Mn2NiO3 (P-3m1, #164), -0.8% axial strain in the [0001] direction
functional: GGA-PBEsol
remark: doubtful
density of states within about 0.2 eV of the Fermi level: 0.237 states/eV per atom
spin polarisation near the Fermi level: 48.96 %
largest spin moment on one atom: 4.187 μB
energy relative to the unstrained cell: -79.44 meV/atom
uniaxial stress, positive in tension: -4.611 GPa

In5AgTe3 (P-62m)
functional: PET-OMAD-S (machine-learned potential)
remark: without LO-TO splitting
highest zone-center phonon: 135 cm-1

SiGe (I-4m2, #119)
functional: GGA-PBEsol
density: 5.025 g/cm³
mean distance to the nearest neighbour: 2.554 Å
lattice constant a: 4.919 Å
lattice constant c: 2.751 Å
mean distance from the Si site to its 6 nearest neighbours: 2.619 Å

LiYFe (Pnma, #62)
functional: GGA-PBE
magnetic moment: 0.5 μB/atom

Sr2ZrSnO6 (Amm2, #38)
functional: r²SCAN
remark: doubtful
formation energy: -3.0 eV/atom

rutile-type SiO2, +1.5% axial strain in the [100] direction
functional: PET-OMat-S (machine-learned potential)
volume: 8 Å³/atom
experimental value: unstrained SiO2 (P42/mnm): volume 7.79 Å³/atom (diffraction)

W2SeTe3 (P-6m2), P3m1 order with 15% unlike pairs
functional: LDA
remark: doubtful: it includes the strain energy of another functional's geometry
energy relative to the P3m1 order with 20% unlike pairs: 2.374 meV/atom

W4SSe7 (P3m1), +2.4% biaxial strain in the (0001) plane
functional: GLLB-SC
hole mass (harmonic mean over directions): 0.961 m_e

CaCrO4 (I4_1/amd, #141), (001)-plane biaxial strain: +1.5%, cell clamped out of plane
functional: mBJ
computed smallest direct gap: 2.966 eV

Ag2GeO3 (Cmc21)
functional: GGA-PBE
volume: 15 Å³/atom

AlGa4PAs4 (Cm, #8)
functional: GGA-PBE
hole mass (harmonic mean over directions): 0.114 m_e

NiCoF2Cl2 (Cmmm, #65)
functional: GGA-PBEsol
remark: without LO-TO splitting
highest zone-center phonon: 421 cm-1